{"compound": "ordered Cs0.25Rb0.5K0.25H", "space_group": "Cmmm, #65", "method": "HSE06", "harmonic mean of the directional hole effective masses [m_e]": 0.930, "Voigt–Reuss–Hill shear modulus [GPa]": 8.63, "Young's modulus (Voigt–Reuss–Hill average) [GPa]": 20.81, "ω_max(Γ) of the simulation cell [cm-1]": 737.9, "enthalpy of mixing ΔH_mix from the Cmmm end members Rb3KH4 and Cs3KH4 [meV/atom]": 1.166, "polycrystalline Poisson's ratio ν (Hill average)": 0.205}
{"compound": "orthorhombic PtSi", "space_group": "Pnma, #62", "system": "(100)-plane biaxial strain: -1.5%", "method": "optB86b-vdW", "density of states N(E) averaged over approximately EF ± 0.2 eV [states/eV per atom]": 0.237}
{"compound": "In2RuLi", "space_group": "Fm-3m, #225", "method": "GAM", "remark": "without LO-TO splitting", "maximum zone-center phonon frequency (no LO-TO splitting) [cm-1]": 376}
{"compound": "ordered Si1.5Ge0.5C3", "space_group": "Cm, #8", "system": "+1.5% equibiaxial strain in (100), other strain components zero", "method": "HSE06", "average nearest-neighbor distance [Å]": 1.746, "d_min(C–first shell) [Å]": 1.618, "distance from C to its farthest first-shell neighbor [Å]": 1.944}
{"compound": "La2Ge2S3OCl2", "space_group": "Pm, #6", "method": "PBEsol", "electron effective mass m* [m_e]": 0.56}
{"compound": "Pb4SSe2Te", "space_group": "P2/m", "method": "SevenNet-0 (machine-learned potential)", "Voigt–Reuss–Hill shear modulus [GPa]": 18.55, "Young's modulus (Voigt–Reuss–Hill average) [GPa]": 48.47, "polycrystalline Poisson's ratio ν (Hill average)": 0.306, "polycrystalline longitudinal elastic wave velocity vl [km/s]": 2.927, "transverse acoustic velocity vT in polycrystalline form [km/s]": 1.547, "Debye temperature (elastic) [K]": 164.5}
{"compound": "PdPtSe2", "space_group": "Pmmm", "method": "r2SCAN", "density of states N(E) averaged over approximately EF ± 0.2 eV [states/eV per atom]": 0.136}
{"compound": "VRuHfN3", "space_group": "Imm2, #44", "system": "cell parameters taken from HfTiVN3", "method": "PBEsol+DMFT", "calculated VBM–CBM gap [eV]": 0.00}
{"compound": "NbAs", "space_group": "I4_1md, #109", "system": "(110)-plane biaxial strain: -2%", "method": "PBEsol", "cell volume per atom [Å³/atom]": 16.7, "experiment": "unstrained NbAs (I41md): volume = 17.39 Å³/atom (diffraction)"}
{"compound": "Pb2KCsO3", "space_group": "C2, #5", "method": "RS-DDH", "calculated VBM–CBM gap [eV]": 3.09}
{"compound": "LaAl4AgS8", "space_group": "R3m", "method": "LC-ωPBE", "calculated VBM–CBM gap [eV]": 7.46}
{"compound": "InAuSe2", "space_group": "C2, #5", "method": "PBEsol", "calculated minimum direct energy gap [eV]": 0.943}
{"compound": "TaNTe", "space_group": "R-3m, #166", "method": "optPBE-vdW", "cell volume per atom [Å³/atom]": 19.5}
{"compound": "OsFeMn2Si8", "space_group": "I4/mmm, #139", "method": "LAK", "density of states N(E) averaged over approximately EF ± 0.4 eV [states/eV per atom]": 0.373}
{"compound": "CoBiTe", "space_group": "Pmn21", "method": "r2SCAN", "cell volume per atom [Å³/atom]": 22.3}
{"compound": "ordered SnS1.5Te0.25Se0.25", "space_group": "P1, #1", "method": "r2SCAN+D3(BJ)", "mass density [g/cm³]": 4.777, "average nearest-neighbor distance [Å]": 2.611, "lattice parameter a [Å]": 6.673, "b lattice parameter [Å]": 7.464, "c-axis lattice parameter [Å]": 7.466, "mean separation ⟨d⟩ between selenium and its 3 closest neighbors [Å]": 2.702}